compound; space group; method; remark; result; measured
orthorhombic IrSiW; Pnma; DFT-r2SCAN; -; V/N 14 Å^3/atom; -
BiIn2Te2; P-3m1; DFT-HSE06; -; calculated Eg (direct) 0.43 eV; -
orthorhombic N3TaV; Pnma; DFT-r2SCAN; -; "density 10.03 g cm⁻³; energy above the convex hull of competing phases 161 meV/atom; cohesive energy of the solid 6.46 eV per atom; electronic density of states at the Fermi level N(EF) 0.29 per eV per atom"; -
rhombohedral As3Sn4; R-3m; DFT-r2SCAN; -; "density 6.53 g cm⁻³; energy above the convex hull of competing phases 14 meV/atom; cohesive energy of the solid 3.15 eV per atom; electronic density of states at the Fermi level N(EF) 0.28 per eV per atom"; -
KCoNiAs2; I-4m2; DFT-r2SCAN; -; net magnetization 0.0 μB/atom; -
tetragonal Cl2Cu2O; I41/amd; DFT-PBE; -; calculated band gap Eg 0.0 eV; -
CsCaCl3; R-3c; G0W0 with the Bethe-Salpeter equation (from r²SCAN); -; "calculated G0W0+BSE optical gap 7.64 eV; lowest direct exciton energy (G0W0+BSE) 7.64 eV; calculated binding energy of the exciton associated with the optical gap 0.92 eV"; -
monoclinic CuNiO8Te2; P21/c; DFT-r2SCAN; -; "maximum on-site magnetic moment 1.64 μB; magnetic polarization J 0.00 T; min(E_non-FM) − EFM -23 meV per magnetic atom"; -
triclinic Li3MoNaO5; P-1; DFT-r2SCAN; -; "density 3.76 g cm⁻³; energy above the convex hull of competing phases 11 meV/atom; cohesive energy of the solid 4.78 eV per atom"; -
beta-HfNBr; R-3m; DFT-r2SCAN; -; E_form -1.9 eV per atom; -
hexagonal AsKZn; P-6m2; HSEsol; -; calculated band gap Eg 1.0 eV; -
orthorhombic AgF2; Cmce; r²SCANh; -; "calculated Eg (direct) 2.19 eV; density 5.84 g cm⁻³"; "AgF2 (Pbca): density 5.942 g/cm³ (293 K); AgF2 (alpha-AgF2, Pbca): band gap 2.2 eV (ceramic, spectroscopic ellipsometry)"
trigonal BaBe2HfLa2O8; P-3; DFT-HSE06; -; net magnetization 0.0 μB/atom; -
orthorhombic Br2Cs2I5Tl3; Pmmm; DFT-HSE06; -; calculated Eg (direct) 1.86 eV; -
Ruddlesden-Popper CoO4Sr2; -; r²SCAN+U; the crystal is unstable; O2 release energy 1.23 eV per molecule; -
trigonal AsITe; P3m1; G0W0 from r²SCAN (with r²SCAN's spin-orbit coupling added); -; "calculated direct QP gap (G₀W₀+SOC) 1.17 eV; calculated G0W0+SOC direct–fundamental gap difference 0.07 eV"; -
monoclinic AsLiO3; C2/c; r²SCAN+D4; -; E_form -1.7 eV per atom; -
Li3Hg; I4132; DFT-r2SCAN; -; V/N 19 Å^3/atom; Li3Hg (Fm-3m): volume 17.65 Å³/atom (diffraction)
monoclinic OS7; Cc; r²SCAN+D4; -; V/N 25 Å^3/atom; -
tetragonal F6Ni2Zn; P42/mnm; DFT-r2SCAN; -; E_form -2.4 eV per atom; -
tetragonal CoH5Zr2; I4/m; DFT-r2SCAN; -; "density 6.02 g cm⁻³; energy above the convex hull of competing phases 49 meV/atom; cohesive energy of the solid 3.94 eV per atom; electronic density of states at the Fermi level N(EF) 0.24 per eV per atom"; -
orthorhombic O2SrZn; Pnma; DD-r²SCANH with spin-orbit coupling; -; calculated band gap Eg 5.0 eV; O2SrZn (Pnma): band gap 3.95 eV (nanostructure, optical absorption edge)
Rb3As7; P-1; DD-RSH-CAM with spin-orbit coupling; -; calculated band gap Eg 2.7 eV; -
tetragonal AsF5; I4/m; DFT-HSE06; -; calculated band gap Eg 6.7 eV; -